compound  space group  system  method  result  expt.
rhombohedral Li₂Sn₂Te₃  R3̄m, rhombohedral  -  DFT (r2SCAN)  ρ 5.23 g cm⁻³; energy above the lowest-energy combination of other phases 40 meV atom⁻¹; atomisation energy per atom 2.98 eV per atom  -
trigonal HfH₂Br₂  P3̄m1, trigonal  -  hybrid DFT (HSE06)  computed minimum direct band gap 1.80 eV  -
rock-salt SnTe  Fm-3m  -  vdW-DF3-opt2  atomic volume 32 Å³/atom  volume 31.55 Å³/atom (diffraction)
monoclinic Na₂Sr₂PbO₅  C2, monoclinic  -  a learned potential, Reuss's bound at 300 K, on a structure that the potential relaxed and DFT didn't  KR (300 K, MLIP) 70.4 GPa  -
tetragonal LaMgSiB₃  P4/mmm, tetragonal  -  DFT (r2SCAN)  phonon-limited resistivity at 300 K along the most conductive direction (r2SCAN) 12.56 μΩ-cm; resistivity ratio of the least conductive to the most conductive direction at the r2SCAN level 1.3; phonon contribution to the resistivity at 77 K (Ziman formula, r2SCAN meta-GGA) 1.59 μΩ-cm; temperature coefficient of the phonon-limited resistivity at 300 K 0.435 % per K; Drude momentum relaxation time at T = 300 K calculated with r²SCAN 26.8 fs; unscreened plasma frequency ωp from the r²SCAN functional 3.67 eV  -
tetragonal Li₅Pt₂  P4/mbm, tetragonal  wavelength: 633, thickness: 10  r²SCAN+rVV10  b* -11; chroma C* 11; integrated solar absorptance A_sol of an optically flat surface 39 %; visible light transmittance of a film 10 nm thick 52 %; hyperbolic window width ΔE 0.24 eV; ΔR between polarizations at 633 nm 37 points  -
monoclinic Ca₂ZnWO₆  P2₁/c, monoclinic  -  r²SCAN+rVV10  atomic volume 12 Å³/atom  -
monoclinic SnNb₂O₆  C2/c, monoclinic  -  r²SCAN with independent particles and HSE06's gap, at 589 nm  birefringence at 589 nm (if below the direct band gap) 0.330; n at 589 nm (for ħω < direct Eg) 2.62  -
trigonal Y₂Zr₂Te₅  P3̄m1, trigonal  wavelength: 800, thickness: 10  PBE, for the best-conducting or the mean polarisation  Epl of the lowest plasmon mode (best-conducting or average polarization) 16.01 eV  -
SrAu2O2  I41/amd  -  DFT (r2SCAN)  ρ 9.73 g cm⁻³; energy above the lowest-energy combination of other phases 158 meV atom⁻¹; atomisation energy per atom 4.10 eV per atom  -
cubic Sr₂AlAsO₆  Fm3̄m, cubic  -  hybrid DFT (HSE06)  magnetization M 0.0 μB/atom  -
monoclinic Hg₂SO₄  P2/c, monoclinic  -  r²SCAN+rVV10  maximum zone-center phonon frequency without the nonanalytic correction 1184 cm^-1; wavenumber of the most intense Raman band in the 120–400 cm⁻¹ region 148 cm^-1; Raman efficiency of the most intense line between 120 and 400 cm⁻¹ 323.9 10⁻⁹ per cm and steradian; differential Raman cross-section per unit volume summed over all non-LO lines between 120 and 400 cm⁻¹ 693.1 10⁻⁹ per cm and steradian; area of the most intense Raman band in the 120–400 cm⁻¹ range as a percentage of the full-spectrum area 27 %  -
hexagonal KCaMg₃Bi₃  P6̄, hexagonal  -  hybrid DFT (HSE06)  computed energy gap 0.3 eV  -
hexagonal Nb₂N  P6₃/mmc, hexagonal  -  DFT (r2SCAN)  formation energy from the elements -0.8 eV per atom  Nb2N (phase not stated): formation enthalpy -253.1 kJ/mol, or -0.8744 eV/atom (298 K)
orthorhombic LiNi₂FeO₄  Cmmm, orthorhombic  -  r²SCAN+U  computed energy gap 1.8 eV  -
hexagonal CsHgSb  P6₃/mmc, hexagonal  -  optB86b-vdW  formation energy from the elements -0.4 eV per atom  -
AcBO3  P63mc  -  hybrid DFT (HSE06)  computed energy gap 6.0 eV  -
LaCoGe3  I4mm  element: La  PBEsol, harmonic  one-dimensional root mean square displacement of lanthanum atoms at 298 K (PBEsol) 0.078 Å  -
hexagonal Hf₆FeBi₂  P6̄2m, hexagonal  -  DFT (r2SCAN)  highest magnetic moment on any atom 1.69 μ_B; saturation magnetization 0.08 T; absolute spin polarisation at the Fermi level 18 %; energy change from FM to the most stable non-FM ordering 8 meV per magnetic atom  -
orthorhombic Na₂BeCl₄  Pmn2₁, orthorhombic  -  DFT (r2SCAN)  static dielectric constant κ 5  -
half-Heusler TiPtSb  -  -  r²SCAN+rVV10  ρ 10.09 g cm⁻³; energy above the lowest-energy combination of other phases 112 meV atom⁻¹; atomisation energy per atom 5.33 eV per atom; N(EF) 0.94 per eV per atom  -
hexagonal Tc₃N  P6̄m2, hexagonal  -  DFT (r2SCAN)  formation energy from the elements -0.2 eV per atom  -
CaPdCd  P-62m  -  DFT (r2SCAN)  magnetization M 0.0 μB/atom  -
Pd2Ga  Pnma  -  DFT-LDA  ρ 11.24 g cm⁻³; N(EF) 0.41 per eV per atom  -